Task: estimate the LDA result for a (11$\bar{2}$0)-oriented surface of HfTeH$_{2}$ (R3m) (8.9 Å film).
Answer: electron affinity χ 4.20 eV

Task: estimate the HSE result for SnPtTeS$_{3}$ (P1).
Answer: strong-absorption onset (α = 10 μm⁻¹) 1.546 eV, R at 589 nm 41.79 %, optical constant n at 589 nm 3.812, 589 nm extinction coefficient 1.744, optical constant n at 193 nm 1.918 and 193 nm extinction coefficient 2.092

Q: What does LDA give for Y2Sc4Al3InN10 (C2/m) (remark: doubtful)?
A: The m$_{e}$* is 0.45 m0.

Task: estimate the GGA-PBEsol result for a (001)-oriented surface of Rh$_{4}$InSe$_{8}$ (F$\bar{4}$3m) (5.3 Å film).
Answer: WF 4.88 eV

Task: estimate the r2SCAN+rVV10 result for the (010) surface of NiIn2 (Fddd) (4.7 Å film) (remark: doubtful: the k-mesh, or the interpolation on it, may be too coarse).
Answer: WF 4.27 eV

Task: estimate the MACE-MPA-0 (machine-learned potential) result for PdPtSi$_{4}$ (Fdd2).
Answer: formation energy per atom -0.36 eV/atom

Q: What does r²SCAN give for a (11$\bar{2}$0)-oriented surface of La$_{2}$NiCuGe$_{2}$ (P$\bar{6}$m2) (4.2 Å film)?
A: The mean nearest-neighbor separation is 2.481 angstrom, the slab thickness between the outermost nuclei is 2.432 angstrom and the shortest interatomic distance is 2.326 angstrom.

Q: What does r²SCAN give for Co$_{3}$RuNi$_{4}$Si$_{4}$ (Pm)?
A: The formation energy per atom is -0.44 eV/atom.

Task: estimate the PET-OMAD-S (machine-learned potential) result for Al$_{Ge}$ (site 3 of 6) in SnGe$_{5}$ (P$\bar{4}$m2) (1 in 20).
Answer: substitution energy 0.21 eV

Task: estimate the RS-DDH result for Va$_{P}$[0] (site 4 of 7) in Al$_{6}$BP$_{7}$ (R3m) (56-atom cell).
Answer: calculated ε(lowest unoccupied) − ε(highest occupied) 0.000 eV

Task: estimate the HSE result for Ag2MnAlS4 (I-4).
Answer: spin polarization near the Fermi level 96.96 % and largest single-site spin moment (m$_{max}$) 4.241 Bohr magnetons

Q: What does GGA-PBEsol give for Li$_{i}$[0] in RuTlTeO$_{6}$ (P312) (27-atom cell)?
A: The largest displacement magnitude among host-lattice atoms is 0.121 angstrom.

Q: What does HISS give for a sheet of CaMgP2Se6?
A: The ionization potential is 7.22 eV.

Q: What does GGA-PBEsol give for Ta$_{2}$CrFe$_{2}$Ru (C2/m)?
A: The cell volume per atom is 13.4 Å³ per atom.

Task: estimate the MACE-MPA-0 (machine-learned potential) result for ScNiC$_{2}$ (P4/nmm).
Answer: formation energy per atom -0.35 eV/atom

Q: What does r²SCAN give for Va$_{Ga}$[0] (site 3 of 6) in Ga$_{6}$P$_{3}$As$_{2}$Sb (Pmm2) (24-atom cell, from the pure elements)?
A: The E$_{form}$ is 4.23 eV.

Task: estimate the WC result for a (0001)-oriented surface of Sc$_{4}$Pd$_{2}$Al (R$\bar{3}$m) (7.3 Å film).
Answer: average DOS within approximately ±0.2 eV of the Fermi level 0.831 states/eV per atom

Experiment gives GeSe (Pnma) an electron affinity of 4.27 eV (ionisation energy less the band gap).
Task: estimate the HSE result for a sheet of GeSe (R-3m) (4 layers).
Answer: electron affinity χ 3.93 eV

Task: estimate the rev-vdW-DF2 result for ordered Hf$_{0.2}$Zr$_{0.8}$S$_{0.2}$Se$_{1.8}$ (Cm).
Answer: cell volume per atom 24.8 Å³ per atom

Task: estimate the EAM (force field) result for the (100) surface of TaW3 (Immm) (9.5 Å film).
Answer: E$_{surf}$ 2.81 J/m2

Task: estimate the r2SCAN+rVV10 result for a neutral Mn-on-Ti antisite in TiMnO4 (P2/c) (24-atom cell) (remark: not the ground state).
Answer: cell spin magnetic moment 15 Bohr magnetons and largest single-site spin moment (m$_{max}$) 2.652 Bohr magnetons

Task: estimate the r2SCAN+SOC result for HfZr2Ga2 (P4/mbm).
Answer: calculated bandgap energy 0.00 eV

Task: estimate the r²SCAN result for a neutral Ti vacancy (next to 6 Co and 2 Ti) in Ti4Co3 (R-3) (28-atom cell) (remark: doubtful).
Answer: average DOS within approximately ±0.4 eV of the Fermi level 0.706 states/eV per atom, spin polarization near the Fermi level 47.25 %, cell spin magnetic moment 10.59 Bohr magnetons and largest single-site spin moment (m$_{max}$) 1.433 Bohr magnetons

Q: What does r2SCAN+rVV10 give for TaVFe (P4/nbm)?
A: The formation energy per atom is 0.14 eV/atom.